DFT results

* zinc-blende InP [F-43m]: GW (G0W0 from PBE) calculated minimum direct band gap 1.196 eV [measured: band gap = 1.35 eV (300 K)]
* NiAsSe [#198]: GGA-PBEsol cell volume per atom 16.1 Å^3/atom [measured: volume = 16.66 Å³/atom (diffraction)]
* Ir3V [#221]: GGA-PBEsol cell volume per atom 13.7 Å^3/atom [measured: volume = 13.85 Å³/atom (diffraction)]
* B3 AlSb, -1.5% strain applied along the [110] axis: PBE+D3 calculated minimum direct band gap 1.560 eV [measured: unstrained AlSb (F-43m): smallest direct gap = 2.15 eV]
* NiAs-type PtSb: GGA-PBEsol cell volume per atom 20.6 Å^3/atom [measured: volume = 20.10 Å³/atom (diffraction)]
* ZnO [#216]: GGA-PBEsol single-crystal elastic constant C44 62.92 GPa, VRH Poisson's ratio 0.379, longitudinal sound velocity vl (polycrystalline) 5.886 km/s, isotropic aggregate VS 2.602 km/s, Debye temperature derived from elastic moduli 384.2 K [measured: ZnO (P63mc): Poisson's ratio = 0.345 (isotropic average of measured elastic constants), transverse speed of sound = 2.84 km/s (293 K); ZnO (hexagonal, point group 6mm, P63mc): longitudinal speed of sound = 6400 m/s, or 6.4 km/s (single crystal, extensional mode); ZnO (wurtzite, P63mc): Debye temperature = 416 K (calorimetric, low-temperature limit)]
* Al2AsSb [#115], -1.2% strain applied along the [001] axis: GGA-PBEsol lowest q = 0 optical phonon frequency ν_opt (minus sign if imaginary) 72.43 cm-1, average κL at 300 K 35.46 W/m-K, basal-plane (⊥ c) lattice thermal conductivity at T = 300 K 37.68 W/m-K, c-axis lattice thermal conductivity at 300 K 31.03 W/m-K, direction-averaged lattice contribution to the thermal conductivity at 300 K with every element isotopically pure 36.04 W/m-K
* La3K2CsS6 [#12]: GGA-PBEsol isotropic aggregate VS 2.405 km/s, Debye temperature derived from elastic moduli 257.6 K
* Zn3CaO4 [#215]: HSE06@PBE calculated band gap Eg 3.18 eV
* TaSiC2 [#156]: LDA N(E) within ~0.2 eV of EF 0.519 states/eV per atom, average electron speed at the Fermi level 3.219 10⁵ m/s
* zincblende ZnSe, ε_biax = +0.8% in the (001) plane: Stillinger-Weber (force field) lowest q = 0 optical phonon frequency ν_opt (minus sign if imaginary) 334.6 cm-1
* wurtzite CdS [#186], P = 6 GPa: LDA conduction-band effective mass 0.12 m₀ [measured: CdS (P63mc) at ambient pressure: electron mass = 0.21 m_e (average weighted mass)]